At the AFQMC on the volume (with the RPA's size correction and r²SCAN+rVV10's curve) level, Ca3SbP in Pm-3m shows an AFQMC equilibrium volume of 30.93 Å3/atom and an AFQMC bulk modulus of 41 GPa.
According to AFQMC on the volume (with the RPA's size correction and r²SCAN's curve), BaSrSnO4 in P4/nmm, no. 129 has an AFQMC equilibrium volume of 15.49 Å3/atom and an AFQMC bulk modulus of 119 GPa.
According to AFQMC on the volume (with the RPA's size correction and r²SCAN's curve), double perovskite Ba2CaTeO6 has an AFQMC equilibrium volume of 14.73 Å3/atom and an AFQMC bulk modulus of 116 GPa.
According to AFQMC on the volume (with the RPA's size correction and r²SCAN+rVV10's curve), matlockite-type barium chlorofluoride in P4/nmm, no. 129 has an AFQMC equilibrium volume of 22.93 Å3/atom and an AFQMC bulk modulus of 51 GPa. As measured, it has a volume of 23.25 Å³/atom (diffraction) and a bulk modulus of 62 GPa.
At the AFQMC on the volume (with the RPA's size correction and r²SCAN's curve) level, SrBr2 in C2/m shows an AFQMC equilibrium volume of 35.12 Å3/atom and an AFQMC bulk modulus of 16 GPa. Experiment gives SrBr2 (P4/n) a volume of 32.22 Å³/atom (diffraction).
According to AFQMC on the volume (with the RPA's size correction and r²SCAN+rVV10's curve), dipotassium pentafluoroaluminate in P4/mmm, no. 123 has an AFQMC equilibrium volume of 16.02 Å3/atom and an AFQMC bulk modulus of 29 GPa. In the lab, it shows a volume of 16.45 Å³/atom (diffraction).
According to AFQMC on the volume (with the RPA's size correction and r²SCAN's curve), NaGe2N3 in Cmc21, no. 36 has an AFQMC equilibrium volume of 12.23 Å3/atom and an AFQMC bulk modulus of 147 GPa.